Simulation summary

Within r2SCAN+rVV10, a neutral Se vacancy (next to 2 Cd and 2 Zn) in Cd2ZnSe2Te [Cm] (36-atom cell, from the pure elements) (remark: doubtful: it includes the strain energy of another functional's geometry) is found to have an E_f of 2.91 eV. Within SevenNet-l3i5 (machine-learned potential), Al₅InAs₄Sb₂ [C222, #21] is found to have a G_VRH of 24.38 GPa, an E_VRH of 64.16 GPa, a highest Γ-point phonon frequency of the simulation cell of 349.3 cm^-1, an energy relative to the composition-weighted average of In₃As₂Sb and Al₃As₂Sb in their I4̄m2 forms of 5.424 meV atom⁻¹, a ν_VRH of 0.316 and a HV (empirical estimate) of 3.682 GPa. Cd at the Li position in lithium chloride [Immm, #71] (+1.5% biaxial strain in the (110) plane, 1/27 doping) was studied in r2SCAN+rVV10, where its net spin magnetisation per cell equals 1 μB and its highest spin magnetic moment among all atomic sites equals 0.333 μB. A two-dimensional crystal of ordered In₀.₅Ga₀.₅S [R3m, #160] (1 ML) was studied in PBEsol+D3, where its cleavage energy Ecl equals 0.31 J m-2. A sheet of NbWSe4 [Cm] (1 layer) was studied in optB88-vdW, where its workfunction equals 5.69 eV. Within DFT (PBE), a neutral vacancy on the S sublattice (site 2 of 3) in ordered CuS₀.₅Se₀.₅ [P3m1, #156] (supercell of 36 atoms) is found to have an average outward movement of the atoms coordinating the defect site of 0.452 Å and a largest host-atom relaxation distance of 0.743 Å. the CoNiSi₂(100) surface [Pmn2₁, #31] (7.9 Å slab) was studied in DFT (PBE), where its density of states within about 0.2 eV of the Fermi energy equals 0.498 states/eV per atom. Within DFT (PBEsol), Hf at the Nb position in C14 NbFe₂ (dopant: Hf, 8.33%) (remark: doubtful) is found to have a density of states within about 0.4 eV of the Fermi energy of 1.297 states/eV per atom, a spin polarisation near the Fermi level of 0.60 %, a net spin magnetisation per cell of 5.088 μB and a highest spin magnetic moment among all atomic sites of 0.880 μB. A two-dimensional crystal of Sb₂OTe₂ [C2/m, #12] (2-layer) was studied in hybrid DFT (HSE06), where its electron affinity (EA) equals 4.05 eV. Within DFT (r2SCAN), a neutral vacancy on the O sublattice in rutile germanium(IV) oxide (supercell of 24 atoms) is found to have a calculated largest energy gap near the Fermi level of 1.769 eV and a calculated HOMO-LUMO gap of 1.769 eV. In the lab, undoped GeO2 (rutile, P42/mnm) shows a band gap of 4.68 eV. TiMoN [I41md] was studied in DFT (PBEsol), where its lattice parameter a equals 4.187 Å, its c equals 8.086 Å, its crystallographic density Dx equals 7.394 g/cm3, its average nearest-neighbor distance equals 2.036 Å and its closest atom–atom distance equals 2.027 Å. Within DFT (LDA), ordered W₀.₇₅Mo₀.₂₅N [Pmn2₁, #31] is found to have a lattice parameter a of 5.685 Å, a lattice parameter b of 5.658 Å, a c of 4.902 Å, a crystallographic density Dx of 14.82 g/cm3, an average nearest-neighbor distance of 2.150 Å and a mean interatomic distance between tungsten and its 6 nearest neighbouring atoms of 2.161 Å. Within PW91, a neutral B interstitial defect in WC-type niobium(III) nitride (supercell of 36 atoms) (remark: doubtful) is found to have a density of states within about 0.4 eV of the Fermi energy of 0.196 states/eV per atom. Within PBE+D3(BJ), HgPBr [Cm, #8] is found to have a mean atomic volume of 28.5 Å^3/atom. the In₂AlSb₃(100) surface [I4̄m2, #119] (6.8 Å slab) was studied in DFT (r2SCAN), where its average nearest-neighbor distance equals 2.761 Å, its extent of the slab's atomic coordinates along the surface normal equals 5.195 Å and its closest atom–atom distance equals 2.666 Å. B at the C position in MoSiC₂ [P4̄m2, #115] (dopant: B, 12.5%) was studied in DFT (PBEsol), where its density of states within about 0.4 eV of the Fermi energy equals 0.540 states/eV per atom. Within DFT (PBE), the ordered Hf₀.₅Ti₀.₅O₂(010) surface [P2₁/m, #11] (7.3 Å slab) is found to have an ionization potential (IP) of 7.36 eV. Within HSE06@PBE, the wurtzite aluminium antimonide(112̄0) surface [P6₃mc, #186] (8.7 Å slab) is found to have a calculated minimum vertical band gap of 1.944 eV. Experiment gives bulk AlSb (F-43m) a smallest direct gap of 2.3 eV. Within DFT (r2SCAN), a neutral Nb-on-Bi antisite defect in Li₂NbBiO₆ [R3, #146] (supercell of 40 atoms) is found to have a calculated largest energy gap near the Fermi level of 2.168 eV and a calculated HOMO-LUMO gap of 2.168 eV. Within vdW-DF-C09, a neutral vacancy on the Se sublattice (site 2 of 2) in KAg₃Se₂ [C2/m, #12] (36-atom cell, μi = μi(pure element)) (remark: doubtful: it includes the strain energy of another functional's geometry) is found to have an E_f of 2.24 eV. In₃Ga₂Al₃P₃N₅ [Cm, #8] was studied in vdW-DF, where its energy relative to the composition-weighted average of In₃Ga₂Al₃P₈ and In₃Ga₂Al₃N₈ in their Cm forms equals 196.5 meV atom⁻¹. the zinc monoarsenide(001) surface [Pbca, #61] (11.5 Å slab) was studied in DFT (PBE), where its ionization potential (IP) equals 4.69 eV. Within PET-OMAD-S (machine-learned potential), a neutral Se-on-S antisite defect (site 2 of 3) in a sheet of Hf₂ZrSeS₅ (36-atom cell, μi = μi(pure element)) is found to have an E_f of 0.41 eV. the LiAgF₄(001) surface [P2₁/c, #14] (12.1 Å slab) was studied in HSE06@PBE, where its ionization potential (IP) equals 10.22 eV.